| compound | space group | system | method | remark | result | expt. |
|---|---|---|---|---|---|---|
| Ag3Sb11 | Cm | - | HSEsol | - | theoretical smallest direct gap 0.949 eV; hole mass (harmonic mean over directions) 0.544 m_e | - |
| orthorhombic Cu2SiS3 | No. 36 | (001) biaxial strain, ε = -1% | DFT (r2SCAN) | - | theoretical smallest direct gap 1.692 eV | unstrained Cu2SiS3 (Cc): band gap 2.56 eV (powder) |
| tetragonal MgSe (magnesium selenide) | No. 136 | - | GW (G0W0@r2SCAN) | - | theoretical smallest direct gap 4.466 eV | MgSe (zinc blende, F-43m): band gap 4.05 eV (300 K) |
| K2AlF5 | P4/mmm | - | DFT-PBEsol | - | theoretical smallest direct gap 6.624 eV | - |
| tetragonal BeCuAgGeS4 | No. 82 | - | HISS+SOC | - | theoretical smallest direct gap 2.107 eV | - |
| tetragonal ordered HfRhAs0.5P0.5 | No. 115 | - | HLE16 | - | theoretical smallest direct gap 0.821 eV | - |
| cubic Lu2Si2O7 (lutetium pyrosilicate) | No. 227 | - | r2SCAN0+SOC | - | theoretical smallest direct gap 8.365 eV | Lu2Si2O7 (C2/m): optical gap 7.15 eV (10 K, exciton peak in synchrotron VUV luminescence excitation) |
| hexagonal CsY2TlS4 | No. 187 | - | B3PW91 | - | theoretical smallest direct gap 3.971 eV | - |
| Mg3ZnO4 | R-3m | - | M06-SX | - | theoretical smallest direct gap 5.772 eV | - |
| CaMg2CdO4 | Cmmm | - | DFT-PBEsol | - | theoretical smallest direct gap 2.893 eV | - |
| monoclinic BaCuBSe3 | No. 12 | at 4 gigapascals | DD-r2SCANH | - | theoretical smallest direct gap 1.708 eV | - |
| rhombohedral Ga3AlBP5 | No. 160 | [11-20] axis strained uniaxially by -0.75% | r2SCANh | - | theoretical smallest direct gap 1.559 eV; energy relative to the unstrained cell 0.504 meV/atom; uniaxial stress, positive in tension -1.165 GPa | - |
| monoclinic LaSc2F3At6 | No. 8 | lattice parameters set to LaY2F3At6 values | DD-RSH-CAM | - | theoretical smallest direct gap 3.191 eV | - |
| Mg2AgAlS4 | I-42m | - | hybrid DFT (HSE06) | - | theoretical smallest direct gap 3.749 eV | - |
| tetragonal Rb2AuF5 | No. 123 | - | DFT-PBEsol | doubtful: two programs disagree under PBEsol | theoretical smallest direct gap 0.320 eV | - |
| emplectite (CuBiS2) | - | at 4.5 gigapascals | WC | - | theoretical smallest direct gap 0.794 eV | CuBiS2 (Pnma) at ambient pressure: band gap 1.65 eV |
| trigonal Mg3Cd2ZnTe6 | No. 156 | - | DFT-PBEsol | - | theoretical smallest direct gap 1.031 eV | - |
| trigonal Ba2MgH6 | No. 164 | lattice parameters set to Sr2MgH6 values | DFT (LDA) | - | theoretical smallest direct gap 2.552 eV | - |
| tetragonal K2SrSnTe4 | No. 121 | [100] axis strained uniaxially by -0.75% | HISS+SOC | - | theoretical smallest direct gap 1.878 eV | - |
| monoclinic Cd3Sc3Bi3SeS2 | No. 8 | - | DFT (r2SCAN) | - | theoretical smallest direct gap 0.469 eV | - |
| cadmium silicon phosphide chalcopyrite | - | [100] axis strained uniaxially by +1% | DFT-PBEsol | - | theoretical smallest direct gap 1.202 eV | unstrained CdSiP2 (chalcopyrite, I-42d): smallest direct gap 2.71 eV (90 K, thermoreflectance) |
| trigonal K2PbSe2 | No. 164 | - | hybrid DFT (HSE06) | - | theoretical smallest direct gap 2.450 eV | - |
| rhombohedral CsLuSSe | No. 160 | - | DD-RSH-CAM | - | theoretical smallest direct gap 3.740 eV | - |
| Al3SiCN3 | Pm | - | RS-DDH | - | theoretical smallest direct gap 5.396 eV | - |